First-principles data

With hybrid DFT (HSE06), we obtain for Cs2CuAuBr6 (space group I4/mmm) a cell volume per atom of 35.1 Å3/atom.

With mBEEF, we obtain for FrBiBr6 (space group R-3) (+2.25% biaxial strain in the (11-20) plane) a cell volume per atom of 40.8 Å3/atom.

Calculations on SrLaAuSTe₂ (space group Cmcm) ((001) biaxial strain, ε = -0.8%) with PET-OMat-S (machine-learned potential) yield a cell volume per atom of 29.2 Å3/atom.

Calculations on Y₂ZrP₃ (space group I4/mmm) with DFT (r2SCAN) yield a cell volume per atom of 21.2 Å3/atom.

Calculations on Li₃Ga (space group Fm3̄m) ((110) biaxial strain, ε = -2.4%) with DFT (r2SCAN) yield a cell volume per atom of 15.3 Å3/atom.

With PET-OMAD-S (machine-learned potential), we obtain for gallium monophosphide (space group I4mm) a cell volume per atom of 17.7 Å3/atom. When GaP (F-43m) is measured, the volume is 20.24 Å³/atom (diffraction).

Calculations on lead metastannate (space group R3̄) (at 6 GPa) with DFT (PBEsol) yield a cell volume per atom of 14.7 Å3/atom. In experiments on PbSnO3 (Fd-3m) at ambient pressure, the volume is 15.39 Å³/atom (diffraction).

With rSCAN, we obtain for manganese silicide (space group Pm3̄m) a cell volume per atom of 10.7 Å3/atom. Measurements on MnSi (P213) find a volume of 11.82 Å³/atom (diffraction).

With SCAN, we obtain for ScGaAl2N4 (space group P3m1) (-0.5% uniaxial strain along [0001]) a cell volume per atom of 11.6 Å3/atom.

With hybrid DFT (HSE06), we obtain for Cu3AgCl4 (space group I-42m) a cell volume per atom of 21.9 Å3/atom.

Calculations on Ta₃AlC₂ (space group P6₃/mmc) (+0.5% uniaxial deformation along [0001]) with PET-OMAD-S (machine-learned potential) yield a cell volume per atom of 13.1 Å3/atom. Experiment gives unstrained Ta3AlC2 (P63/mmc) a volume of 13.32 Å³/atom (293 K, diffraction).

Calculations on LiNaGeF6 (space group P312) with DFT (r2SCAN) yield a cell volume per atom of 11.8 Å3/atom.